Computed values

| Crystal | Symmetry | experiment | Theory | Remark | Result |
|---|---|---|---|---|---|
| cubic LiNbRhGa | F4̄3m | - | DFT (PBEsol) | - | average volume per atom 13.9 Å³ per atom |
| orthorhombic ordered Sr₀.₂₅Ca₀.₇₅S | Cmmm | - | DFT (PBEsol) | - | average volume per atom 23.4 Å³ per atom |
| cubic Nb₂Ru₆B | Fm3̄m | - | DFT (PBEsol) | without LO-TO splitting | highest optical phonon frequency at Γ 684 cm^-1 |
| orthorhombic strontium hafnate | Cmcm | SrHfO3 (Pnma): band gap 6.1 eV (film, spectroscopic ellipsometry) | r2SCAN meta-GGA | - | calculated minimum direct band gap 3.766 eV |